Computed values

| Formula | Symmetry | System | Method | Remark | Calculated VBM–CBM gap [eV] | measured |
|---|---|---|---|---|---|---|
| molybdenum tantalum arsenide (MoTaAs₃) | C2/m, monoclinic | uniaxial strain ε = +1% along [100] | GGA-PBE | - | 0.00 | - |
| zincblende ZnSe | - | - | r²SCAN | - | 1.87 | band gap 2.58 eV (298 K, direct) |
| SnZnPCl | - | nanosheet | HSE03 | - | 0.75 | - |
| TiGeC₂ | P6₃mc, hexagonal | using the TiSiC₂ cell parameters | r²SCAN | - | 1.48 | - |
| sulvanite-type Cu₃TaS₄ | P4̄3m, cubic | using the Cu₃TaSe₄ cell parameters | GGA-PBEsol | - | 1.91 | unstrained Cu3TaS4 (P-43m): band gap 2.83 eV (powder, optical spectroscopy) |
| GdScO3 | Pnma | +0.8% uniaxial strain along [010] | r²SCAN | - | 4.45 | - |
| Ge₃Sc₂Se₃Te₃ | C2/m, monoclinic | pressure: 0.5 GPa | HSE | - | 0.82 | - |
| YTaSe4 | C2/c | - | GGA-PBE | doubtful: the gap is so narrow that the bands may be crossed or inverted | 0.02 | - |
| WSeS | P6̄m2, hexagonal | +1.2% (0001) biaxial strain | GFN1-xTB (tight binding) | - | 0.96 | WSeS (P3m1): optical gap 1.89 eV (film, 1 layer, 4 K, reflectance contrast and photoluminescence) |
| GeSiO₄ | Ima2, orthorhombic | using the SnSiO₄ cell parameters | GGA-PBEsol | - | 2.77 | - |
| TiSi | Cmmm | -1% uniaxial strain along [100] | GGA-PBE | - | 0.00 | unstrained TiSi (Pnma): band gap 0 eV (metallic, no gap) |
| YGe3 | Cmcm | -3% biaxial strain in the (001) plane | GGA-PBEsol | - | 0.00 | - |
| Hf2ZrSiO8 | P-4m2 | on the lattice of Hf2ZrTiO8 | GGA-PBE | - | 1.31 | - |
| VSn₂S₂Se₄ | C2/m, monoclinic | - | PBE+D3(BJ) | - | 0.00 | - |
| 2H-AlP | - | +3% [11̄00] uniaxial strain, lateral dimensions fixed | GW (G₀W₀@PBE) | - | 2.54 | unstrained AlP (F-43m): band gap 2.52 eV (0 K, indirect) |
| ZrReS2Te2 | P-6m2 | - | optB88-vdW | - | 0.00 | - |
| SnSiO4 | Cmmm | - | HSE06@PBE | - | 4.05 | - |
| gallium aluminum nitride (Ga₅Al₃N₈) | Cm, monoclinic | uniaxial strain ε = +1.5% along [001] | PBE0@PBE | - | 4.55 | - |
| scandium bismuth aluminum oxide (ScBiAl₂O₆) | R3, rhombohedral | - | GW (G₀W₀@PBEsol) | doubtful: the step to a band edge, which was taken from another method's bands, may not hold here | 4.39 | - |
| lithium gold chloride (Li₃AuCl₄) | I4/mmm, tetragonal | - | LDA (VWN) | - | 0.00 | - |
| HfTiGe₂O₈ | I4̄2m, tetragonal | - | mBJ | - | 3.30 | - |
| Sn2GeSi | Pm | -1% uniaxial strain along [001] | GGA-PBE | - | 0.00 | - |
| RbZnCO₃F | P6̄m2, hexagonal | - | HSE06@PBE | - | 2.75 | - |
| yttrium scandium gallium nitride (YSc₄GaN₆) | P4mm, tetragonal | +2% [001] uniaxial strain, lateral dimensions fixed | GGA-PBEsol | doubtful: the gap is so narrow that the bands may be crossed or inverted | 0.04 | - |
| barium strontium titanium oxide (BaSrTi₂O₆) | Amm2, orthorhombic | - | r²SCAN | - | 2.34 | Ba0.5Sr0.5TiO3 (alloy, Pm-3m): optical gap 3.2 eV (film, spin-coated at 8000 rpm on Si, annealed at 850 C, Tauc plot from reflectance) |
| barium strontium hafnium oxide (BaSrHf₂O₆) | Cmmm, orthorhombic | - | HSE06@PBE | - | 5.38 | - |
| ScGe₂SbTe₅ | P3m1, trigonal | uniaxial strain ε = -0.5% along [11̄00] | DFT-LDA | - | 0.41 | - |
| Ge₃C | P3m1, trigonal | (0001) biaxial strain, ε_∥ = +1.6%, ε_⊥ = 0 | GFN1-xTB (tight binding) | - | 0.00 | - |
| ilmenite-type NaNbO₃ | - | uniaxial strain ε = -1% along [112̄0] | HSE06@PBE | - | 6.02 | unstrained NaNbO3 (perovskite, Pbcm): band gap 3.3 eV |
| aluminum tantalum oxide (AlTaO₄) | P2/c, monoclinic | - | GGA-PBEsol | - | 3.69 | - |
| strontium tin sulfide (Sr₂SnS₄) | Ama2, orthorhombic | - | HSE06@PBE | - | 3.42 | - |
| Ga₃AlP₃As | Amm2, orthorhombic | uniaxial strain ε = +1.2% along [100] | PBE0@PBE | - | 2.66 | - |